formula, symmetry, system, theory, remark, result, measured
TaNbO5, P2/m, -1.5% uniaxial strain along [010], PBEsol, -, average volume per atom 17 Å³ per atom, -
ordered GaTe0.25Se0.25S0.5, P3m1, -, PBE+D3, -, formation enthalpy -0.6 eV atom⁻¹, -
NiAl2, C2/m, -0.75% biaxial strain in the (001) plane, PBEsol, -, calculated E_gap 0.0 eV, -
YScIn4N6, Cm, -, LDA, -, calculated direct band gap 1.463 eV, -
YCuTe2, P3m1, -, PET-MAD-S 1.6+D3(BJ) (machine-learned potential), without LO-TO splitting, highest optical phonon frequency at Γ 192 1/cm, -
Ni3ZnO4, Pm-3n, -, r2SCAN, -, average volume per atom 9 Å³ per atom, -
FeSi-type RuSi, P213, -, HSE06, "doubtful: the step to a band edge, which was taken from another method's bands, may not hold here", calculated direct band gap 0.700 eV, band gap = 0.26 eV (electrical transport)
ordered Hf0.5Ti0.5Se2, Pc, -, PBE, -, harmonic mean of the directional hole effective masses 0.334 m0, -
Ni4GeSn, P-6m2, -, PBEsol, -, calculated E_gap 0.0 eV, -
Ga4SeS3, P-6m2, -, PET-OMat-S+D3(BJ) (machine-learned potential), -, B0 35 GPa, -
α-GeTe, R3m, -, PBEsol, -, average volume per atom 26 Å³ per atom, GeTe (Fm-3m): volume = 27.27 Å³/atom (diffraction)
ordered AlP0.875As0.125, R3, -, PBEsol, -, electron effective mass 0.18 m0, -
Na4BaS2Cl2, P4/mmm, -, PET-MAD-S 1.6 (machine-learned potential), -, elastic stiffness constant C44 6.55 GPa; isotropic Poisson ratio (VRH) 0.327; aggregate compressional wave velocity VP 3.934 km/s; transverse elastic wave velocity in the polycrystal 1.996 km/s; elastic-constant Debye temperature TD 214.9 K, -
hexagonal BaVSe3, P63/mmc, +1.5% biaxial strain in the (0001) plane, PBE, -, net magnetic moment μ 0.2 μB per atom, -
Mg3Si2GeP6, P31m, -, MACE-MPA-0 (machine-learned potential), -, frequency of the lowest Γ-point optical mode (negative values denote imaginary frequencies) 81.76 1/cm, -
4H hexagonal Ag, -, -, PET-OMat-S (machine-learned potential), -, elastic stiffness constant C44 23.38 GPa, -
HfSiSe, P4/nmm, +2% biaxial strain parallel to (001), PBEsol, -, lattice parameter along the a axis 3.659 angstrom; cell length c 8.080 angstrom; ρ_calc 8.765 g/cm3; average nearest-neighbor distance 2.707 angstrom; minimum distance from Se to its nearest neighbors 2.766 angstrom; longest Se–X distance (X = first-shell neighbor) 3.229 angstrom, "unstrained HfSiSe (P4/nmm): a = 3.63, c = 8.32 Å; unstrained HfSiSe (tetragonal, P4/nmm): density = 8.65 g/cm³ (X-ray density)"
K2TiMoS6, P4/mmm, at 6 GPa, r2SCAN, -, lattice parameter along the a axis 4.667 angstrom; cell length c 9.315 angstrom; ρ_calc 3.392 g/cm3; average nearest-neighbor distance 2.514 angstrom; average of the 6 shortest interatomic distances from the Ti site 2.338 angstrom, -
InGaAl2Se6, R3, -, PBEsol, doubtful: the gap is so narrow that the bands may be inverted, harmonic mean of the directional hole effective masses 0.478 m0, -
PdNiSi2, Pmn21, "+3% uniaxial deformation along [001], cell otherwise fixed", PBE, -, DOS near EF (about ±0.2 eV) 0.273 states/eV per atom; elastic strain energy 8.581 meV/atom; uniaxial normal stress (compression negative) 6.338 GPa, -
β-Fe2PO5, -, at 5 GPa, r2SCAN, -, net magnetic moment μ 0.0 μB per atom, -
ScGaO3, Pnma, -, PBE, -, formation enthalpy -2.6 eV atom⁻¹, -
AlBNP, P3m1, -, PBE, -, ρ_calc 2.953 g/cm3; average nearest-neighbor distance 1.777 angstrom; lattice parameter along the a axis 3.175 angstrom; cell length c 5.333 angstrom; average of the 3 shortest interatomic distances from the Al site 1.917 angstrom, -
SbAlPAs, R3m, -, LDA, -, DOS near EF (about ±0.2 eV) 0.139 states/eV per atom, -
PdMg, P4/mmm, -, PBEsol, -, average volume per atom 15 Å³ per atom, PdMg (Pm-3m): volume = 15.19 Å³/atom (diffraction)
MgCo6Si6, P6/mmm, -, MACE-MPA-0 (machine-learned potential), -, elastic stiffness constant C44 74.69 GPa; isotropic Poisson ratio (VRH) 0.282; aggregate compressional wave velocity VP 7.170 km/s; transverse elastic wave velocity in the polycrystal 3.950 km/s; elastic-constant Debye temperature TD 573.3 K, -
beta-H2NiO2, -, -, PBE+D2, -, net magnetic moment μ 0.4 μB per atom, -
ZrTaSiGe, Pmm2, at 8 GPa, PBE, -, DOS near EF (about ±0.2 eV) 0.429 states/eV per atom, -
ScCrGe2, Cmcm, -, PBEsol, -, average volume per atom 18 Å³ per atom, -
ordered Hg0.75Zn0.25Se, P3m1, -, PBEsol, -, formation enthalpy -0.3 eV atom⁻¹, -
CoCu, P63/mmc, -, SevenNet-l3i5 (machine-learned potential), -, average volume per atom 11 Å³ per atom, -
strontiofluorite (SrF2), -, -, CHGNet 0.3.0 (machine-learned potential), -, average volume per atom 17 Å³ per atom, volume = 15.54 Å³/atom (diffraction)